| Compound | Space group | System | observed | Method | Computed minimum direct energy gap [eV] |
|---|---|---|---|---|---|
| Al5As3Se3 | Pmm2 | at 1 gigapascals | - | DFT-LDA | 1.171 |
| KInSe2 | I-42d | - | KInSe2 (C2/c): optical gap = 2.71 eV (at an unstated temperature, from a Tauc plot of absorption, on a film) | r²SCAN | 1.862 |